| crystal | symmetry | observed | method | shear modulus [GPa] | Young's modulus [GPa] | Poisson ratio (ν) | mass per unit volume [g/cm3] | B [GPa] | universal elastic anisotropy index |
|---|---|---|---|---|---|---|---|---|---|
| Cs2NaScSb2 | Ibam | - | r²SCAN+rVV10 | 8.9 | 23.4 | 0.31 | 4.13 | 20.2 | 1.7 |
| CsCu2Sc3Te6 | No. 12 | - | r²SCAN+rVV10 | 24.2 | 60.1 | 0.24 | 5.54 | 38.7 | 0.10 |
| Mg2Ir3Al9 | Cmcm | - | r2SCAN meta-GGA | 26.9 | 75.3 | 0.40 | 6.41 | 125 | 11 |
| Sr2MgAu4Ge3 | No. 115 | - | r2SCAN meta-GGA | 28.8 | 76.7 | 0.33 | 9.22 | 75.0 | 0.36 |
| CoNiCuAl | No. 216 | - | r2SCAN meta-GGA | 74.0 | 193 | 0.30 | 7.53 | 164 | 4.2 |
| YPtGe | No. 62 | - | r2SCAN meta-GGA | 60.1 | 156 | 0.30 | 10.2 | 129 | 0.31 |
| Zr3GaO | No. 63 | - | r2SCAN meta-GGA | 77.4 | 199 | 0.28 | 7.04 | 152 | 0.92 |
| gamma-MgH2 | Pbcn | bulk modulus 44 GPa (295 K); MgH2 (β, rutile, P42/mnm): density 1.42 g/cm³ (from unit cell) | r2SCAN meta-GGA | 36.5 | 88.3 | 0.21 | 1.47 | 50.8 | 0.19 |
| C10H10Na2O8S2 | No. 14 | - | r²SCAN+rVV10 | 9.4 | 22.5 | 0.20 | 1.87 | 9.5 | 3.1 |
| ZnGaAl5 | No. 123 | - | r2SCAN meta-GGA | 19.6 | 54.2 | 0.38 | 3.76 | 77.0 | 2.7 |
| Au5In2Sb2 | No. 164 | - | r2SCAN meta-GGA | 13.7 | 39.0 | 0.43 | 11.9 | 86.7 | 12 |
| InS | No. 160 | InS (Pnnm): density 5.18 g/cm³ | r²SCAN+rVV10 | 17.7 | 44.6 | 0.26 | 4.63 | 27.6 | 1.5 |
| PtCrTaO6 | No. 102 | - | r²SCAN+U | 101 | 266 | 0.32 | 8.87 | 244 | 2.5 |
| Co9Se8 | No. 225 | - | r2SCAN meta-GGA | 47.2 | 109 | 0.15 | 6.82 | 52.0 | 0.01 |
| InGa2As3 | No. 9 | - | r²SCAN+rVV10 | 39.9 | 100 | 0.26 | 5.47 | 69.2 | 0.53 |
| K4UO2(PO4)2 | No. 137 | - | r2SCAN meta-GGA | 26.7 | 68.8 | 0.29 | 3.63 | 51.6 | 1.3 |